Simulation summary

* Nb2ZnC (P63/mmc): hybrid DFT (HSE06) electronic density of states near the Fermi level (within about 0.2 eV) 0.248 states/eV per atom
* ordered Zr2CS0.5Se0.5 (P-6m2, hexagonal): MACE-MPA-0 (machine-learned potential) mean atomic volume 16.1 Å3/atom
* AuTi2 (I4/mmm, tetragonal): DFT-PBEsol bulk modulus K 150 GPa
* yttrium dialuminide (YAl2) (P63/mmc, hexagonal): hybrid DFT (HSE06) computed energy gap 0.00 eV; vs experiment: YAl2 (Fd-3m): band gap = 0 eV (a metal, no gap)
* Hg3K3Rb3Te2Se (Imm2, orthorhombic), at 2 GPa: DFT-PBEsol mean atomic volume 31.5 Å3/atom
* Cd2Nb (P6/mmm, hexagonal): DFT-PBEsol Θ_D (elastic) 282.6 K
* Sn3GaC3N (Pm, monoclinic): DFT-PBEsol mean atomic volume 14.8 Å3/atom
* Ga2AlPSb2 (Imm2): DFT (r2SCAN) formation energy -0.30 eV/atom
* CaCuNiGa2 (I-4m2): r2SCAN+rVV10 mean atomic volume 16.9 Å3/atom
* Al2CaC2 (P-3m1, trigonal), at 4 GPa: PBEsol+D3(BJ) computed minimum direct energy gap 1.838 eV
* LiTiRhPb (F-43m): hybrid DFT (HSE06) computed energy gap 1.45 eV
* ordered Ge0.5Sn0.5S0.5Se0.5 (Cm, monoclinic): DFT-PBEsol mean atomic volume 22.9 Å3/atom